Hg2TeS in Fmmm (at 4 GPa) was studied in PET-OMAD-S (machine-learned potential), where its V/N equals 22.6 Å^3/atom.
orthorhombic GeSi2O6 in C222, orthorhombic (under 6 GPa pressure) was studied in SevenNet-0 (machine-learned potential), where its V/N equals 14.2 Å^3/atom.
rock-salt SrSe was studied in SevenNet-l3i5+D3(BJ) (machine-learned potential), where its V/N equals 30.1 Å^3/atom. As measured, SrSe (Fm-3m) has a volume of 30.23 Å³/atom (diffraction).
Within DFT (PBE), orthorhombic Mg6As2BiSb in Fmm2, orthorhombic is found to have a V/N of 27.4 Å^3/atom.
rhombohedral ordered Hf0.8Zr0.2N in R-3m, rhombohedral (under 10 GPa pressure) was studied in DFT (PBEsol), where its V/N equals 11.1 Å^3/atom.
hexagonal MgI2 in P6_3/mmc, hexagonal was studied in vdW-DF-cx, where its V/N equals 41.6 Å^3/atom. When MgI2 (P-3m1) is measured, the volume is 34.18 Å³/atom (150 K, diffraction).
Within DFT (PBE), cubic BaPbTiSnO6 in F-43m, cubic (-1.2% uniaxial strain parallel to [001]) is found to have a V/N of 13.5 Å^3/atom.
tetragonal AgCuSn in I4mm, tetragonal (under 16 GPa pressure) was studied in MACE-MPA-0 (machine-learned potential), where its V/N equals 15.8 Å^3/atom.
Within SevenNet-l3i5 (machine-learned potential), NaCl-type ZnS is found to have a V/N of 16.8 Å^3/atom. In experiments on ZnS (8-layer polytype, P63mc), the volume is 19.71 Å³/atom (diffraction).
Within PET-OMat-S (machine-learned potential), tausonite (SrTiO3) ((110) biaxial strain, ε = +1%) is found to have a V/N of 12.4 Å^3/atom. Experimentally, unstrained SrTiO3 (Pm-3m) has a volume of 11.91 Å³/atom (diffraction).
Within MACE-MPA-0 (machine-learned potential), cubic SrZn13 in Fm-3c, cubic is found to have a V/N of 16.6 Å^3/atom. As measured, it has a volume of 16.37 Å³/atom (diffraction).
Lu4Ti3O12 in R-3 (-1% biaxial strain in the (0001) plane) was studied in DFT (r2SCAN), where its V/N equals 11.1 Å^3/atom.
Within PET-OMAD-S (machine-learned potential), orthorhombic VCSi in Fdd2, orthorhombic (under 1.5 GPa pressure) (remark: doubtful: it relaxed to a cell whose proportions differ from the given one's by over 8%) is found to have a V/N of 9.7 Å^3/atom.
galena (PbS) (initial symmetry R3m) was studied in r2SCAN+rVV10, where its V/N equals 26.2 Å^3/atom. In experiments on PbS (Fm-3m), the volume is 25.91 Å³/atom (150 K, diffraction).
Within DFT (PBE), trigonal LaLuO3 in P3m1, trigonal (-1.6% uniaxial strain parallel to [0001]) is found to have a V/N of 14.6 Å^3/atom.
Within DFT (PBEsol), orthorhombic V2W2CN3 in Pmm2, orthorhombic is found to have a V/N of 9.4 Å^3/atom.
tetragonal Li3NbO8 in I-42m, tetragonal was studied in MACE-MPA-0 (machine-learned potential), where its V/N equals 11.5 Å^3/atom.
hexagonal Ta2VN3 in P-6, hexagonal (-0.8% uniaxial strain parallel to [1-100]) was studied in DFT (PBEsol), where its V/N equals 10.5 Å^3/atom.
Cu3PSb in Pmm2 was studied in DFT (PBE), where its V/N equals 17.6 Å^3/atom.
Hf3N4 in I-43d was studied in DFT (PBE), where its V/N equals 15.8 Å^3/atom.
tetragonal YGaN2 in P-4m2, tetragonal was studied in PET-MAD-S 1.6 (machine-learned potential), where its V/N equals 14.6 Å^3/atom.
WPt3 in I4/mmm (-1.5% biaxial strain in the (001) plane) was studied in DFT (r2SCAN), where its V/N equals 15.0 Å^3/atom.
Within PBE+D3(BJ), AlBP2 in P3m1 is found to have a V/N of 14.0 Å^3/atom.
Within SevenNet-l3i5 (machine-learned potential), hexagonal Ta5HfN6 in P-62m, hexagonal is found to have a V/N of 11.8 Å^3/atom.